Simulation summary

crystal & symmetry & system & theory & remark & top optical phonon [cm-1] & experimental value \\
\hline
rhombohedral Hg₂Cd₃STe₄ & R3m & - & r²SCAN & without LO-TO splitting & 245 & - \\
tungstenite (WS₂) & P6₃/mmc & biaxially strained by +2% in the (0001) plane & rev-vdW-DF2 & without LO-TO splitting & 421 & WS2 (P63/mmc): highest zone-centre phonon 438 cm⁻¹ (at 300 K, by infrared reflectance, on a pressed pellet) \\